When the point defect V_Sr^{×} in SrBaSi [F-43m] (24 atoms per supercell, pure elements as reference) is calculated with r2SCAN+D4, the E_f is 2.06 eV.
We ran r2SCAN+D3(BJ)-ATM on the point defect Li_Cd in CdCs3Cl5 [I4/mcm] (1 out of 4) and found that its M_tot per cell is 1 Bohr magnetons and its maximum local spin moment is 0.145 Bohr magnetons.
We ran r²SCAN on a (001)-oriented surface of B1 ScAs (13.5 Å slab) and found that its γ_surf is 0.74 J m-2.
We ran HSE on InAlGa4Sc2O12 [C2] and found that its calculated energy band gap is 4.48 eV.
When TiMgO3 [P-1] is calculated with rigid-ion Morse (force field), the volume per atom is 14.4 Å3/atom. Experimentally, TiMgO3 (R-3) has a volume of 10.25 Å³/atom (diffraction).
When a 2D sheet of Pt4HfS2Se8 [Cm] (1 monolayer) is calculated with HSE06+D3(BJ) (remark: doubtful: it includes the strain energy of another functional's geometry), the heat of formation is -0.49 eV/atom.
When the point defect V_Au^{×} (next to 1 Zn) in ZnAu2PtBa6 [R3] (30 atoms per supercell, pure elements as reference) is calculated with HSE (remark: doubtful: it includes the strain energy of another functional's geometry), the E_f is 1.33 eV.
We ran HSE on O substituting for C (site 3 of 3) in 6H-SiC [P63mc] (1 in 24) (remark: doubtful: it includes the strain energy of another functional's geometry) and found that its ΔE_sub is -0.20 eV.
When the point defect Se_As in AlB3P3As [Pm] (1 out of 8) is calculated with WC, the calculated gap between the highest occupied and lowest unoccupied levels is 0.000 eV.
When the point defect Ir_Co (site 7 of 7) in Co7Fe5 [P3m1] (14.3% Ir substitution) is calculated with TASK, the density of electronic states g(E) within roughly 0.4 eV on either side of the Fermi level is 0.988 states/eV per atom and the spin polarization near the Fermi level is -65.10 %.
When the point defect Ta_Hf (next to 3 N) in Zr3Hf3CN3 [Cm] (1 out of 9) is calculated with MS-B86bl (remark: doubtful: it includes the strain energy of another functional's geometry), the ΔE_sub is 0.72 eV.
When the (110) surface of TaMn4Al3 [P4/mmm] (10.6 Å film) is calculated with r2SCAN+rVV10, the work function φ is 4.60 eV.
When Cu3Ni8 [C2/m] is calculated with GGA-PBEsol, the volume per atom is 10.6 Å3/atom.
When Al3GaSb2As2 [Amm2] is calculated with GGA-PBEsol, the heat of formation is -0.17 eV/atom.
We ran GGA-PBEsol on Sr3Au6Zn3Al2Ga [F222] and found that its heat of formation is -0.56 eV/atom.
We ran rVV10 on a vanadium-for-S substitution in SO3 [P2_1/c] (1 out of 8) and found that its M_tot per cell is 1 Bohr magnetons and its maximum local spin moment is 0.367 Bohr magnetons.
When the point defect Fe_Rh in RhLiF6 [R-3] (1 out of 4) is calculated with vdW-DF (remark: doubtful: it includes the strain energy of another functional's geometry), the ΔE_sub is -2.30 eV.
When the point defect Sn_S (4-fold site) in AlAgS2 [P3m1] (1 out of 18) is calculated with SevenNet-l3i5 (machine-learned potential), the ΔE_sub is 2.72 eV.
We ran GGA-PBEsol on the (110) surface of Zr3NbN3 [Cmcm] (12.6 Å film) and found that its density of electronic states g(E) within roughly 0.2 eV on either side of the Fermi level is 0.726 states/eV per atom.
We ran r2SCAN+SOC on the (100) surface of BaIrPtGa2 [P4/nmm] (4.4 Å film) and found that its γ_surf is 0.98 J m-2.
When the point defect Nb_Ta^{×} (site 4 of 4) in Nb5Ta8 [P-1] (calculated in a cell of 26 atoms) is calculated with r2SCAN+D3(BJ), the density of electronic states g(E) within roughly 0.4 eV on either side of the Fermi level is 1.259 states/eV per atom.
We ran GFN1-xTB (tight binding) on GaAlInBP4 [Pm] and found that its bulk modulus is 72 GPa.
We ran GGA-PBEsol on a neutral O interstitial in K2Cd2STe2 [C2/m] (28-atom cell, from the pure elements) and found that its E_f is -0.81 eV.
When the (010) surface of CsRbPdSe2 [Imm2] (7.6 Å film) is calculated with HSE12, the calculated energy band gap is 2.36 eV.